{"formula": "SrMg2O3", "sg": "Immm, orthorhombic", "case": "cell parameters taken from BaMg2O3", "xc": "hybrid DFT (HSE06)", "calculated energy gap [eV]": 4.5}
{"formula": "HfZrPt2Ga4", "sg": "Amm2, orthorhombic", "case": "at 16 gigapascals", "xc": "hybrid DFT (HSE06)", "calculated energy gap [eV]": 0.0}
{"formula": "TiWPt6", "sg": "P-6m2", "xc": "DFT-PBEsol", "calculated energy gap [eV]": 0.0}
{"formula": "B1 CsBr", "xc": "WC", "calculated energy gap [eV]": 4.2, "experiment": "CsBr (Pm-3m): band gap = 7.3 eV"}
{"formula": "NbTaAl", "sg": "Imma, orthorhombic", "xc": "HSEsol", "calculated energy gap [eV]": 0.0}
{"formula": "Ag3NbSe4", "sg": "P-43m, cubic", "xc": "r2SCAN0", "calculated energy gap [eV]": 3.1}
{"formula": "LaNiRuGe2", "sg": "I-4m2", "xc": "r2SCAN+rVV10", "calculated energy gap [eV]": 0.0}
{"formula": "NaTlAg2Te2", "sg": "P-3m1, trigonal", "case": "cell parameters taken from NaTlAu2Te2", "xc": "hybrid DFT (HSE06)", "calculated energy gap [eV]": 1.1}
{"formula": "K3Lu3Se2S4", "sg": "C2/m", "xc": "optB88-vdW", "calculated energy gap [eV]": 2.3}
{"formula": "YIn2ScO6", "sg": "P1, triclinic", "xc": "optB88-vdW", "calculated energy gap [eV]": 2.6}
{"formula": "TlInZnSiTe4", "sg": "I222, orthorhombic", "case": "[100] axis strained uniaxially by +1.5%", "xc": "HISS", "calculated energy gap [eV]": 0.7}
{"formula": "ordered In0.5Al0.5Te", "sg": "R-3m, rhombohedral", "xc": "HSE12s", "calculated energy gap [eV]": 0.0}
{"formula": "HfPtCuZn", "sg": "F-43m, cubic", "xc": "hybrid DFT (HSE06)", "calculated energy gap [eV]": 0.0}
{"formula": "Be2Zn2TeSe3", "sg": "Pm", "xc": "M06", "calculated energy gap [eV]": 3.1}
{"formula": "Sr2Y2O5", "sg": "C2/m, monoclinic", "case": "cell parameters taken from Sr2Sc2O5", "xc": "DFT (r2SCAN)", "calculated energy gap [eV]": 3.6}
{"formula": "RbLi2Sb", "sg": "R-3m, rhombohedral", "xc": "MN15-L", "calculated energy gap [eV]": 0.6}